## BaMn₂Sb₂ (I4/mmm)
HSEsol results
computed min. direct gap: 0.99 eV
experiment: band gap 0.41 eV (tetragonal ThCr2Si2-type, four-probe electrical resistivity)

## Cs₃Sb₂I₉ (P3̄m1)
BEEF-vdW results
formation energy from the elements: -0.95 eV/atom

## CrOCl (Pmmn)
HSEsol results
formation energy from the elements: -2.00 eV/atom
experiment: formation enthalpy -139 kcal/mol

## hematite (Fe₂O₃)
HSEsol results
V/N: 9.8 Å³ per atom
experiment: volume 10.06 Å³/atom (diffraction)

## MgBr₂ (P3̄m1)
r2SCAN results
lattice parameter c: 6.537 Å
experiment: a = 3.81, c = 6.26 Å (CdI2 type)

## TmPt2 (Fd-3m)
vdW-DF3-opt2 results
remark: 4f moments left out
magnetic moment: 0.00 μB per atom

## zinc-blende InSb
HSEsol results
static relative permittivity: 15.8
experiment: static permittivity 17.7 (zincblende, 300 K)

## Ta₄AlC₃ MAX phase
B3LYP results
G_iso: 145 GPa
isotropic Young's modulus: 363 GPa
aggregate Poisson's ratio: 0.248
elastic stiffness coefficient c11: 464 GPa
elastic stiffness coefficient c12: 141 GPa
elastic stiffness coefficient c13: 129 GPa
experiment: shear modulus 132 GPa (β, 413 MAX phase), Young's modulus 324 GPa (β, 413 MAX phase), Poisson's ratio 0.23 (β)

## PbF2 (Fm-3m)
AM05 results
compression modulus: 71 GPa
experiment: bulk modulus 60.17 GPa (fluorite, single crystal, 298 K, adiabatic, resonance)

## CeMoO₄Cl (Pc)
PBE results
μ_spin(Mo): 0.06 Bohr magnetons

## alpha-SnS
BEEF-vdW results
computed min. direct gap: 1.48 eV
experiment: smallest direct gap 1.3 eV (orthorhombic, bulk)

## EuPO4 (P21/c)
revPBE results
V/N: 12.8 Å³ per atom
experiment: volume 11.57 Å³/atom (diffraction)

## vacancy-ordered double perovskite Cs₂TeBr₆
revTPSS results
formation energy from the elements: -1.15 eV/atom

## Heusler Mn2VAl (Fm-3m)
PET-OMat (a learned potential that was trained on PBE), at its own relaxed structure and not DFT's results
formation energy from the elements: -0.32 eV/atom

## cubic BAs (F-43m)
BLYP results
cell parameter a: 4.871 Å
experiment: a = 4.78 Å (powder X-ray diffraction)

## wakefieldite (YVO₄)
HSE06+D3 results
formation energy from the elements: -3.15 eV/atom

## Sr(NO₃)₂ (Pa3̄)
r2SCAN+rVV10 results
formation energy from the elements: -1.23 eV/atom
experiment: formation enthalpy -978 kJ/mol, or -1.13 eV/atom (298 K)

## LiCu₃TiS₄ (P4̄3m)
optB88-vdW results
V/N: 18.5 Å³ per atom

## AlOCl (Pmmn)
vdW-DF2 results
V/N: 15.8 Å³ per atom
experiment: volume 16.71 Å³/atom (diffraction)

## NaAsS₂ (P2₁/c), structure from r2SCAN relaxation
an optimally tuned hybrid with spin-orbit coupling results
computed bandgap: 2.62 eV
experiment: band gap 2.23 eV

## rutile (TiO₂)
PBE0 results
cell parameter a: 4.579 Å
lattice parameter c: 2.944 Å
experiment: a = 4.59 Å (tP6)

## TiS₃ (P2₁/m)
r2SCAN+rVV10, harmonic results
remark: without LO-TO splitting
highest Γ-point phonon frequency: 569 cm-1
experiment: highest zone-centre phonon 562 cm⁻¹ (298 K, Ag mode, Raman)

## GdAgGe (P6̄2m)
revPBE results
μ_spin(Gd): 6.98 Bohr magnetons

## modified-fluorite RuO₂
revPBE+D3 results
formation energy from the elements: -0.84 eV/atom
experiment: RuO2 (P42/mnm): formation enthalpy -72.8 kcal/mol, or -1.05 eV/atom (298 K)

## Li₂B₄O₇ (I4₁cd)
r2SCAN+D3 results
compression modulus: 44 GPa

## LiH (Fm3̄m)
revPBE+D3 results
remark: without LO-TO splitting
highest Γ-point phonon frequency: 755 cm-1
experiment: highest zone-centre phonon 592.4 cm⁻¹

## CdCl2-type CoCl₂
BLYP results
remark: it relaxed far from the starting structure; of the electrons alone, at long wavelengths
n: 1.81
linear birefringence: 0.718
experiment: refractive index 1.51 (at 630 nm)

## UB2 (P6/mmm)
AM05 results
cell parameter a: 3.050 Å
lattice parameter c: 3.964 Å
experiment: a = 3.136, c = 3.988 Å (AlB2 type)

## ZrTe3O8 (Ia-3)
r2SCAN, corrected for spin-orbit coupling results
formation energy from the elements: -1.74 eV/atom

## rock-salt RbF (Fm3̄m), structure from r2SCAN relaxation
G₀W₀@PBE results
computed min. direct gap: 9.69 eV
experiment: band gap 10.0 eV (approximate value)

## Cd4As2I3 (Pa-3)
optB86b-vdW results
cell parameter a: 13.068 Å
experiment: a = 12.993 Å (diffraction)

## RbSn₂Br₅ (I4/mcm), using the r2SCAN-rVV10 relaxed structure
G₀W₀@r2SCAN results
computed bandgap: 3.93 eV
experiment: optical gap 3.2 eV (powder, optical spectroscopy)